Simulation summary

At the rev-vdW-DF2 level, Ru₃As₇P₅ [P1] (+3% strain applied along the [010] axis) shows a calculated minimum direct band gap of 0.977 eV. At the HSE06+D3(BJ) level, zirconium ditelluride (ZrTe₂) [R3̄m] shows a D(E) averaged from about 0.2 eV below to about 0.2 eV above EF of 0.206 states/eV per atom. According to HSE06+BSE, ScAcTeO₆ [P312] (+2% strain applied along the [0001] axis) has a refractive index at 589 nm including excitonic effects of 2.008. At the PET-MAD-S 1.6 (machine-learned potential) level, lithium hexafluorotantalate (LiTaF₆) [Fm3̄m] shows a volume per atom of 14.9 Å³/atom. At the PET-MAD-S 1.6 (machine-learned potential) level, Li₂NaBrI₂ [I4/mmm] shows a volume per atom of 26.8 Å³/atom. According to r2SCAN meta-GGA, Al3NP2 [P3m1] has a lowest Γ-point phonon frequency excluding acoustic modes (imaginary reported as negative) of 99.88 cm⁻¹. According to PET-MAD-S 1.6 (machine-learned potential), lanthanum zirconate (La₂Zr₂O₇) [C2/m] has a volume per atom of 18.1 Å³/atom. Measurements on La2Zr2O7 (Fd-3m) find a volume of 14.26 Å³/atom (diffraction). According to DFT (PBEsol), Sn3Ge5 [Cm] has a calculated energy gap of 0.00 eV. According to sX-LDA, Sn₂WS₅Te [P3m1] has a calculated energy gap of 0.00 eV. At the r2SCAN meta-GGA level, GaVF₆ [R3̄] (+0.75% equibiaxial strain in (0001)) shows a volume per atom of 12.1 Å³/atom. At the r2SCAN meta-GGA level, zinc-blende magnesium selenide [F4̄3m] (+3% equibiaxial strain in (001)) (remark: without LO-TO splitting) shows a highest Γ-point phonon frequency of 269 cm⁻¹. According to MACE-MPA-0 (machine-learned potential), W₃Nb [P4/mmm] has a second-order elastic constant C44 of 101.0 GPa, a Voigt-Reuss-Hill Poisson ratio ν_VRH of 0.330, a polycrystalline P-wave velocity of 5.480 km/s, a S-wave velocity of the polycrystalline material of 2.761 km/s and a Debye characteristic temperature from elastic data of 361.8 K. According to PET-OMAD-S (machine-learned potential), Y₃GeS₂ [P3̄m1] has a volume per atom of 21.8 Å³/atom. At the DFT (PBEsol) level, InCu₂Pt [I4̄m2] shows a second-order elastic constant C13 of 145.5 GPa, a second-order elastic constant C33 of 219.9 GPa, a second-order elastic constant C44 of 55.33 GPa, a directionally averaged bare plasma frequency of 6.819 eV, a Drude ħω_p (ab-plane component) of 6.076 eV and a c-axis Drude plasma frequency of 8.103 eV. According to optB86b-vdW, SnRhIrTi [I4̄m2] has a calculated energy gap of 0.00 eV. According to r2SCAN-L, ordered Hf₀.₅Zr₀.₅SnS₄ [C2/m] (remark: doubtful: it includes the strain energy of another functional's geometry) has a formation energy from the elements of -1.08 eV/atom. At the DFT (PBEsol) level, half-Heusler LiZnAs [F-43m] (-1% uniaxial strain along [110]) shows a calculated energy gap of 0.66 eV. Measurements on unstrained LiZnAs (F-43m) find a band gap of 1.51 eV (300 K, optical absorption edge). According to PBEsol+DMFT, Mn₂BaSb₂ [I4/mmm] (+3% strain along the [100] axis, no transverse cell relaxation) (remark: not the ground state) has a largest lasting magnetic moment of any d shell in the paramagnetic regime of 3.601 μB and a maximum short-time (τ = 0) d-shell moment of 3.722 μB. According to DFT (PBEsol), Sc4AlGa3 [Cm] (at 20 GPa) has a lowest Γ-point phonon frequency excluding acoustic modes (imaginary reported as negative) of -44.74 cm⁻¹. At the DFT (PBEsol) level, NiRuMo₂ [P4/mmm] (remark: without LO-TO splitting) shows a highest Γ-point phonon frequency of 240 cm⁻¹. According to HSE06 hybrid DFT, Cu₂LiGe [Fm3̄m] has a volume per atom of 12.8 Å³/atom. Measurements on it find a volume of 12.78 Å³/atom (diffraction). At the PET-OMat-S (machine-learned potential) level, Mg4ZnCd3In4 [P-43m] shows a G_Hill of 11.77 GPa, a VRH Young's modulus of 32.33 GPa, a highest Γ-point phonon frequency of the simulation cell of 192.2 cm⁻¹, an alloy formation enthalpy from the F4̄3m parent compounds MgZnIn and MgCdIn of 0.679 meV atom⁻¹, a Voigt-Reuss-Hill Poisson ratio ν_VRH of 0.373 and a polycrystalline P-wave velocity of 3.312 km/s. At the DFT (PBEsol) level, In₂YRbBr₆ [R3] shows an electron effective mass m* of 2.03 m_0. According to r2SCAN meta-GGA, PbCa₃S₄ [P4/mmm] (under 2 GPa) has a low-frequency dielectric constant of 19.3.